{"formula": "Co4Ni5", "sg": "I4/mmm", "xc": "DFT-HSE06", "calculated band gap [eV]": 0.0}
{"formula": "SrNi4In2", "sg": "I4/mcm", "xc": "DFT-PBEsol", "density of states within about 0.4 eV of the Fermi level [states/eV per atom]": 0.897}
{"formula": "LiCuZnHfS4", "sg": "P222", "xc": "DFT (LDA)", "hole mass (harmonic mean over directions) [m_e]": 1.229, "shear modulus (Hill average) [GPa]": 15.83, "Young's modulus (Hill average) [GPa]": 44.21, "highest zone-centre vibration of the computed cell [cm⁻¹]": 435.9, "Poisson's ratio (Hill average)": 0.396, "longitudinal speed of sound in a polycrystal [km/s]": 4.395}
{"formula": "Ba4SnS5", "sg": "I4/m", "xc": "SCAN", "hole mass (harmonic mean over directions) [m_e]": 0.571, "median energy of the optical transitions [eV]": 4.776}
{"formula": "TiTa3W2N6", "sg": "P3m1", "xc": "r²SCAN+rVV10", "density of states within about 0.4 eV of the Fermi level [states/eV per atom]": 0.312, "spin polarisation near the Fermi level [%]": -18.34, "largest spin moment on one atom [μB]": 0.298}
{"formula": "BaSrIr2Rh4In8", "sg": "P2/m", "xc": "PET-OMat-S (machine-learned potential)", "formation energy [eV/atom]": -0.3}
{"formula": "Sr2PdAg", "sg": "P2_1/m", "case": "(0 1 0) surface, thickness t = 6.9 Å", "xc": "DFT-PBEsol", "calculated band gap [eV]": 0.0}
{"formula": "NiAu2Zn3", "sg": "P4/mmm", "xc": "PET-OMat-S (machine-learned potential)", "shear modulus (Hill average) [GPa]": 24.85, "Young's modulus (Hill average) [GPa]": 69.73, "elastic constant C11 [GPa]": 132.8, "elastic constant C12 [GPa]": 114.0, "elastic constant C13 [GPa]": 113.8, "elastic constant C33 [GPa]": 129.3}
{"formula": "W3SiGe5", "sg": "C2", "xc": "DFT-r2SCAN", "shear modulus (Hill average) [GPa]": 115.8, "Young's modulus (Hill average) [GPa]": 290.0, "energy of mixing from WSi2 and WGe2 in the P6222 structure [meV/atom]": 16.43, "Poisson's ratio (Hill average)": 0.252, "longitudinal speed of sound in a polycrystal [km/s]": 5.449, "transverse speed of sound in a polycrystal [km/s]": 3.137}
{"formula": "HCoOCl", "sg": "P6_3mc", "xc": "HISS", "largest spin moment on one atom [μB]": 2.722}
{"formula": "HfZr5Ga2O2", "sg": "Amm2", "xc": "DFT-r2SCAN", "mean distance from Hf to its 2 nearest neighbours [Å]": 2.225}
{"formula": "Cs2NpBr6", "sg": "Fm-3m", "case": "(1 1 1) surface, thickness t = 19.0 Å", "xc": "DFT-r2SCAN", "remark": "doubtful", "work function [eV]": 5.3}
{"formula": "fluorite NpO2", "case": "(1 1 0) surface, thickness t = 5.6 Å", "xc": "HISS", "calculated band gap [eV]": 4.1, "measured": "NpO2 (Fm-3m): optical gap = 2.85 eV (give or take 0.1, at room temperature, by optical absorption, on an epitaxial film)"}
{"formula": "Tl3TiOF5", "sg": "P1", "case": "neutral Tl vacancy (site 3 of 3), periodic cell with 30 atoms", "xc": "DD-RSH-CAM", "remark": "doubtful", "calculated widest gap near the Fermi level [eV]": 3.172}
{"formula": "SrSn2Ge2", "case": "(11-20) thin film, ≈10-Å-thick layer with the outermost Sn substituted by Al, indices in the ordered crystal's lattice basis", "xc": "DFT-HSE06", "work function [eV]": 3.3}
{"formula": "Ga3AlSb4", "sg": "Amm2", "xc": "DFT-r2SCAN", "lattice constant a [Å]": 4.351, "lattice constant b [Å]": 8.693, "lattice constant c [Å]": 12.28}
{"formula": "RhPt2Al3", "sg": "P4/mmm", "case": "(1 1 0) surface, thickness t = 4.1 Å", "xc": "DFT-r2SCAN", "surface energy [J/m2]": 1.7}
{"formula": "HfTi4NbN6", "sg": "P3m1", "xc": "r²SCAN+SOC", "density of states within about 0.4 eV of the Fermi level [states/eV per atom]": 0.408}
{"formula": "Ni3CuAl6", "sg": "P3m1", "xc": "MGGAC", "density of states within about 0.4 eV of the Fermi level [states/eV per atom]": 0.216}
{"formula": "Hf3TiSe4Te4", "sg": "P3m1", "xc": "r²SCAN+D3(BJ)", "density of states within about 0.4 eV of the Fermi level [states/eV per atom]": 0.302}
{"formula": "Sc2CuGa2", "sg": "P4/mbm", "case": "(1 0 0) surface, thickness t = 9.7 Å", "xc": "DFT (LDA)", "remark": "doubtful: it includes the strain energy of another functional's geometry", "surface energy [J/m2]": 1.9}
{"formula": "FeSi2", "sg": "P4/mmm", "case": "(001) surface, 10.2 Å film", "xc": "DFT-PBEsol", "work function [eV]": 5.5, "measured": "FeSi2 (Cmce): work function = 4.7 eV (film, ultraviolet photoelectron spectroscopy)"}
{"formula": "SrPtAl2", "sg": "R-3m", "xc": "DFT-PBEsol", "density of states within about 0.2 eV of the Fermi level [states/eV per atom]": 0.708, "mean Fermi velocity [10⁵ m/s]": 4.114}
{"formula": "K2SiF2Br2Cl2", "sg": "Fmmm", "xc": "DFT-HSE06", "formation energy [eV/atom]": -2.1}
{"formula": "Ba2Ir3AgSn4", "sg": "C222", "case": "Pb incorporated on the Sn sublattice (site 1 of 3), 1 out of 12", "xc": "DFT-HSE06", "density of states within about 0.4 eV of the Fermi level [states/eV per atom]": 0.559}
{"formula": "La16Sb4Se11S", "sg": "Fmm2", "xc": "DFT-PBEsol", "density of states within about 0.4 eV of the Fermi level [states/eV per atom]": 0.570}
{"formula": "La4As3Se", "sg": "P2/c", "case": "neutral As-on-Se antisite defect, periodic cell with 32 atoms", "xc": "DFT-r2SCAN", "density of states within about 0.4 eV of the Fermi level [states/eV per atom]": 0.244}
{"formula": "Ta2WC3", "sg": "I4/mmm", "case": "(0 0 1) surface, thickness t = 6.6 Å", "xc": "DFT-HSE06", "density of states within about 0.2 eV of the Fermi level [states/eV per atom]": 0.317}
{"formula": "CoNiCuSi", "sg": "F-43m", "case": "neutral Ni-on-Cu antisite defect, 32-atom cell, μi = μi(pure element)", "xc": "DFT-r2SCAN", "formation energy [eV]": -0.1}
{"formula": "Sc3CP", "sg": "Cmcm", "xc": "PET-OMAD-S (machine-learned potential)", "remark": "without LO-TO splitting", "highest zone-center phonon frequency [cm-1]": 520}
{"formula": "Ti6AuAs2", "sg": "P31m", "case": "neutral Ti vacancy (11-fold site), 27-atom cell", "xc": "mBEEF", "remark": "doubtful: a label or description may not fit the structure that was computed", "density of states within about 0.4 eV of the Fermi level [states/eV per atom]": 0.860}
{"formula": "LaZn2GaGe", "sg": "Imm2", "case": "(010) surface, 4.3 Å film", "xc": "DFT-HSE06", "remark": "doubtful: it includes the strain energy of another functional's geometry", "surface energy [J/m2]": 1.0}